Calculated properties

| Crystal | Space group | Functional | Bulk modulus B$_0$ [GPa] | expt. |
|---|---|---|---|---|
| bismuth telluride | Fddd, no. 70 | r2SCAN+rVV10 | 26 | Bi2Te3 (alpha, rhombohedral tetradymite, R-3m): bulk modulus = 32.5 GPa |